DFT results

crystal	symmetry	experiment	functional	cell volume per atom [Å^3/atom]
SrIn₂F₆	C2/c, No. 15	-	r²SCAN	20.3
Y6Si2SbSe3	C2/m	-	r2SCAN+rVV10	25.4
CsAgF₃	I4/mmm, No. 139	CsAgF3 (I4/mcm): volume 17.94 Å³/atom (diffraction)	r²SCAN	17.6
MoCr₂Si	Ama2, No. 40	-	r²SCAN	12.7
NiCoS4	P2/m	-	r2SCAN+rVV10	15.1
C₈H₁₀Li₄O₁₃	C222₁, No. 20	volume 9.24 Å³/atom (120 K, diffraction)	r2SCAN+rVV10	8.9
Sc₂ZrRh₃	P4/mmm, No. 123	-	r²SCAN	17.0
K₂PuZrTe₄	P2/m, No. 10	-	r2SCAN+rVV10	33.8